First-principles data

crystal; space group; case; lab value; method; remark; highest optical phonon frequency at Γ [1/cm]
trigonal BaAg2S2; P-3m1, No. 164; -; -; GGA-PBEsol; without LO-TO splitting; 258
cubic LiF; Fm-3m, No. 225; (111)-plane biaxial strain: -0.5%; unstrained LiF (Fm-3m): highest zone-centre phonon = 305.2 cm⁻¹; GGA-PBEsol; without LO-TO splitting; 322